DFT results

formula & symmetry & method & remark & result & lab value \\
\hline
D024 Pd3Zr & - & r2SCAN & - & lowest optical-branch frequency at the BZ center (negative for an imaginary mode) 72.35 1/cm & - \\
GaN (gallium nitride) & P4_2/mnm & MACE-MPA-0 (machine-learned potential) & - & atomic volume 12 A^3/atom & GaN (P63mc): volume = 11.52 Å³/atom (diffraction) \\
NiTiSi2 & Pmn2_1 & LDA & doubtful: it includes the strain energy of another functional's geometry & ΔE_f -0.6 eV atom⁻¹ & - \\
MnIr & P4/mmm & PBEsol & - & DOS within ~0.4 eV of E_F 0.974 states/eV per atom; Voigt–Reuss–Hill shear modulus 194.6 GPa; VRH-averaged elastic modulus E 469.4 GPa; largest single-site spin moment (m_max) 2.003 μB; Poisson's ratio ν_H in the Hill approximation 0.206; longitudinal wave velocity of the polycrystalline aggregate 5.689 km/s & - \\